Calculated properties

## Li3Zn2H5(BH4)2 [C2, #5]
GGA-PBE results
theoretical Eg: 4.33 eV

## AgCdAs [F-43m]
r²SCAN results
magnetic moment: 0.00 μ_B/atom

## CaMg2F6 [P63/mcm]
r²SCAN results
D_calc: 2.97 g/cm3
energy relative to competing phases: 39 meV per atom
cohesive energy: 5.13 eV per atom

## Cr3IrO8 [Cmmm, #65]
r²SCAN results
D_calc: 6.74 g/cm3
energy relative to competing phases: -2 meV per atom
cohesive energy: 5.24 eV per atom
density of states at the Fermi level: 0.20 per eV per atom

## iron orthotantalate [I4_1md, #109]
G0W0 from HSE06 results
minimum spin-conserving direct band gap (HSE06+G0W0): 4.29 eV
splitting between majority- and minority-spin conduction band edges in HSE06-based G0W0: 0.00 eV
G₀W₀(HSE06) fundamental gap: 4.21 eV
energy separation between spin-up and spin-down valence band maxima from one-shot GW on HSE06: 0.00 eV

## KGaRuO4 [C2]
GGA-PBE results
magnetic moment: 0.00 μ_B/atom

## manganous iodide [Ibam, #72]
r²SCAN+U+rVV10 results
magnetic moment: 0.00 μ_B/atom

## SrTh2I6 [C2/m, #12]
r²SCAN+rVV10 results
D_calc: 6.08 g/cm3
energy relative to competing phases: 41 meV per atom
cohesive energy: 3.98 eV per atom

## common salt [R3m, #160]
the learned potential PET-MAD, at its own relaxed structure and not DFT's results
V0 (MLIP-relaxed structure): 33.93 Å3/atom
E_f (MLIP energies, MLIP-relaxed geometries): -2.008 eV per atom
MLIP energy above competing phases (MLIP-relaxed structures): 95 meV per atom
expt.: NaCl (Fm-3m): volume 22.19 Å³/atom (diffraction), formation enthalpy -410 kJ/mol (298 K)

## Na2SiTeO6 [R3]
r²SCAN results
formation energy per atom: -1.97 eV per atom

## BeCo2S4 [Fd-3m, #227]
GGA-PBE results
formation energy per atom: -0.56 eV per atom

## ReAlGe [P4/nmm]
r²SCAN results
formation energy per atom: -0.22 eV per atom

## GdMg6Rh3 [P6/mmm, #191]
r²SCAN results
maximum atomic magnetic moment μ_max: 7.46 μ_B
Js: 0.00 T
spin polarization ratio at the Fermi energy (absolute value): 0.0 %
energy advantage of parallel spin alignment over the best alternative arrangement: -6 meV per magnetic atom

## trisodium arsenide [Fm-3m, #225]
DD-RSH-CAM with spin-orbit coupling results
theoretical Eg: 1.05 eV

## Ni3Bi2S2 [Pmm2, #25]
r²SCAN+rVV10 results
magnetic moment: 0.00 μ_B/atom

## BaFeCoGe2 [P4/nmm, #129]
r²SCAN results
D_calc: 6.37 g/cm3
energy relative to competing phases: 195 meV per atom
cohesive energy: 4.11 eV per atom
density of states at the Fermi level: 0.45 per eV per atom

## Hg4OF2 [I-42d]
r²SCAN results
r2SCAN-calculated ε_inf: 5.41

## MnRuIrGa [F-43m]
r²SCAN results
mean atomic volume: 13.5 Å3/atom

## PmAu5Zn [P4_2/mmc, #131]
r²SCAN results
mean atomic volume: 19.1 Å3/atom

## sodium triniobate [Ibam, #72]
r²SCAN results
magnetic moment: 0.00 μ_B/atom

## Li2CdZnP2 [R3m]
HSE06 results
theoretical smallest valence-to-conduction band separation at the same k-point: 1.78 eV
D_calc: 4.07 g/cm3

## PbGeTeO6 [P312, #149]
r²SCANh results
theoretical Eg: 3.57 eV

## O'3-sodium nickel dioxide [C2/m, #12], double counting: following, kelvin: 600
PBEsol+DMFT at 600 K, paramagnetic results
largest dynamically screened local magnetic moment along a single axis in the paramagnetic phase (DMFT): 1.0 μ_B
maximum instantaneous local moment along a single axis (DMFT): 1.35 μ_B

## Si2H4Cl3 [P1]
r²SCAN+D4 results
formation energy per atom: -0.53 eV per atom